Calculated properties

orthorhombic ordered Hf₀.₇₅Zr₀.₂₅N (Cmmm, No. 65) was studied in DFT (PBEsol), where its longest distance from N to its first shell of neighbours equals 2.284 Å.
tetragonal SnIn₂S₂Te₂ (I4̄m2, No. 119) was studied in PW91, where its density of states within about 0.2 eV of the Fermi level equals 0.264 states/eV per atom.
Within DFT (PBEsol), rhombohedral FeCoPt₂ (R3m, No. 160) is found to have a density of states within about 0.2 eV of the Fermi level of 1.145 states/eV per atom, a mean Fermi velocity of 3.151 10⁵ m/s, a spin polarisation near the Fermi level of -47.78 %, a largest spin moment on one atom of 2.782 μB and an energy relative to the Cmmm structure of 122.7 meV/atom.
Within RPBE, HfZrTi2Se8 (C222) (remark: doubtful: it includes the strain energy of another functional's geometry) is found to have an energy of formation of -0.97 eV/atom.
PdCu2Sn (P-6m2) was studied in PET-OMat-S (machine-learned potential), where its elastic constant C11 equals 97.24 GPa, its elastic constant C12 equals 128.0 GPa, its elastic constant C13 equals 81.67 GPa, its elastic constant C33 equals 148.1 GPa and its elastic constant C44 equals 28.47 GPa.
rhombohedral In₂CTe (R3m, No. 160) ([0001] axis strained uniaxially by +1.5%) was studied in DFT (PBE), where its volume equals 25.7 Å³/atom.
Within DFT-LDA, Fe5Co4Pd (P4/mmm) (+0.5% biaxial strain in the (001) plane) is found to have a net moment of 2.07 μB/atom.
Within DFT (PBE), LaNiAg (P-62m) is found to have an energy of formation of -0.29 eV/atom.
Within MACE-MPA-0 (machine-learned potential), B20 CoSi (uniaxially strained by +2% along [001], zero transverse strain) (remark: without LO-TO splitting) is found to have a top optical phonon of 401 cm-1. Experimentally, unstrained CoSi (B20 cubic, P213) has a highest zone-centre phonon of 423.4 cm⁻¹ (single crystal, 40 K, inelastic neutron scattering).
V3PbC (Pm-3m) was studied in DFT (PBE), where its net moment equals 0.00 μB/atom.
Ru3Rh (P-6m2) (-0.5% biaxial strain in the (0001) plane) was studied in DFT (PBE), where its lattice constant a equals 2.709 Å, its lattice constant c equals 8.655 Å, its density equals 12.26 g/cm³, its mean distance to the nearest neighbour equals 2.651 Å, its shortest distance from Rh to its first shell of neighbours equals 2.708 Å and its longest distance from Rh to its first shell of neighbours equals 2.709 Å.
Within PET-OMat-S (machine-learned potential), monoclinic ordered SrGa₁.₅Al₂.₅ (P2, No. 3) (at 4 gigapascals) is found to have a volume of 20.6 Å³/atom.